Computed values

Q: What does HSE06+D3(BJ) give for C$_3$H$_6$N$_8$O (P2$_1$/c, no. 14)?
A: The theoretical smallest direct gap is 4.413 eV.

Task: estimate the HSE06 result for PbMg$_5$S$_4$Se$_2$ (P3m1, no. 156).
Answer: theoretical smallest direct gap 2.440 eV

Task: estimate the HSE06 result for tetragonal caesium lead bromide (+1.2% isotropic strain within the (001) plane).
Answer: theoretical smallest direct gap 2.582 eV, hole mass (harmonic mean over directions) 0.225 m_e, energy relative to the unstrained cell 1.100 meV/atom and mean in-plane stress, positive in tension 0.383 GPa
In experiments on unstrained CsPbBr3 (Pnma), the hole mass is 0.26 m_e (angle-resolved photoelectron spectroscopy).

Task: estimate the HSE06 result for dilead silicate (Pnma, no. 62).
Answer: theoretical smallest direct gap 4.480 eV

Q: What does evGW0@r²SCAN give for vacancy-ordered double perovskite Cs2PtCl6 (Fm-3m) (+1.6% uniaxial strain along [110])?
A: The theoretical smallest direct gap is 5.050 eV.
In the lab, unstrained Cs2PtCl6 (Fm-3m) shows an optical gap of 2.16 eV (powder).

Task: estimate the M08-HX result for C$_6$H$_{12}$Se$_2$ (P$\bar{1}$, no. 2).
Answer: theoretical smallest direct gap 5.321 eV

Q: What does HSE06+D3 give for C$_7$H$_7$ClO$_4$ (P$\bar{1}$, no. 2) (+4.5% isotropic strain within the (010) plane)?
A: The theoretical smallest direct gap is 3.958 eV.

Task: estimate the r²SCAN+D3(BJ) result for LuAsO$_3$ (R3m, no. 160).
Answer: theoretical smallest direct gap 4.822 eV

Task: estimate the r2SCAN result for Al$_5$P$_2$AsSb$_2$ (Imm2, no. 44).
Answer: theoretical smallest direct gap 1.214 eV

Task: estimate the LC-ωPBE result for Li$_6$Pb$_4$TaNbN$_8$ (C2, no. 5).
Answer: theoretical smallest direct gap 7.218 eV and median energy of the optical transitions 10.48 eV

Task: estimate the MS1 result for Ge$_2$HfZrO$_6$ (Pm, no. 6).
Answer: theoretical smallest direct gap 3.950 eV

Task: estimate the PBEsol result for InAl$_5$As$_4$P$_2$ (P3m1, no. 156) (at 2 gigapascals).
Answer: theoretical smallest direct gap 1.660 eV

Task: estimate the LDA result for Mg$_2$SnSiAs$_4$ (I$\bar{4}$, no. 82).
Answer: theoretical smallest direct gap 1.089 eV

Q: What does r²SCANh give for C16H12Se2 (P21)?
A: The theoretical smallest direct gap is 3.215 eV.

Task: estimate the vdW-DF-C09 result for Cs$_4$Sn$_2$Cl$_4$IBr$_3$ (Amm2, no. 38).
Answer: theoretical smallest direct gap 1.550 eV

Q: What does HSE06+D3(BJ) give for C16H12N2O8PtS4 (P-1) (at 2 GPa) (remark: doubtful: the cell isn't fully relaxed)?
A: The theoretical smallest direct gap is 2.141 eV.

Q: What does HSE06 give for BeZn$_4$Se$_4$Te (R3m, no. 160)?
A: The theoretical smallest direct gap is 2.263 eV.

Task: estimate the HSE06 result for CsRbCa$_2$Bi$_2$ (P4mm, no. 99).
Answer: theoretical smallest direct gap 1.742 eV

Task: estimate the r2SCAN result for Y$_3$O$_4$At (P4/mmm, no. 123).
Answer: theoretical smallest direct gap 2.304 eV

Task: estimate the rev-vdW-DF2 result for WMo3S6Se2 (Imm2) (+3.6% shear strain between [001] and [100]).
Answer: theoretical smallest direct gap 1.127 eV

Task: estimate the HSE06@PBE result for thallium hexachlorostannate (Fm$\bar{3}$m, no. 225).
Answer: theoretical smallest direct gap 3.654 eV

Q: What does PBEsol give for 4H-ZnS (P63mc) (+3.6% shear strain between [0001] and [1-100])?
A: The theoretical smallest direct gap is 2.059 eV.
In the lab, unstrained ZnS (4H, P63mc) shows a band gap of 3.85 eV.

Q: What does HSE06+D3(BJ) give for trigonal ordered WS0.5Se0.5Te (P3m1, No. 156)?
A: The theoretical smallest direct gap is 1.508 eV.

Q: What does HSEsol+SOC give for C$_8$H$_8$Br$_4$ (P2$_1$/c, no. 14)?
A: The theoretical smallest direct gap is 4.507 eV and the hole mass (harmonic mean over directions) is 1.581 m_e.

Q: What does PBEsol give for ZnO (F-43m) (+3.38% shear strain between [110] and [001])?
A: The theoretical smallest direct gap is 0.555 eV.
In the lab, unstrained ZnO (zinc blende, F-43m) shows a band gap of 3.27 eV.

Task: estimate the HSE06 result for Sn$_2$Ge$_3$Se$_2$Te$_3$ (Imm2, no. 44).
Answer: theoretical smallest direct gap 0.279 eV

Task: estimate the r²SCANh result for BaHSeBr (P6$_3$mc, no. 186).
Answer: theoretical smallest direct gap 4.284 eV

Q: What does sX-LDA give for Li$_2$MgCdAs$_2$ (P$\bar{4}$m2, no. 115)?
A: The theoretical smallest direct gap is 1.279 eV and the hole mass (harmonic mean over directions) is 0.216 m_e.

Task: estimate the HSE06+D3 result for alpha-tungsten(VI) chloride.
Answer: theoretical smallest direct gap 2.868 eV and hole mass (harmonic mean over directions) 4.390 m_e

Task: estimate the B1WC result for Ag$_3$Cu$_3$P$_2$S$_8$ (P1, no. 1).
Answer: theoretical smallest direct gap 2.463 eV
In experiments on Ag1.5Cu1.5PS4 (alloy, Pmn21), the band gap is 2.37 eV (diffuse reflectance).

Q: What does r2SCAN give for InAlO$_3$ (R3c, no. 161) (-3% isotropic strain within the (10$\bar{1}$0) plane)?
A: The theoretical smallest direct gap is 3.181 eV.

Q: What does evGW0@r²SCAN give for InGeS$_3$ (C2/m, no. 12) (at 1.5 gigapascals)?
A: The theoretical smallest direct gap is 2.327 eV.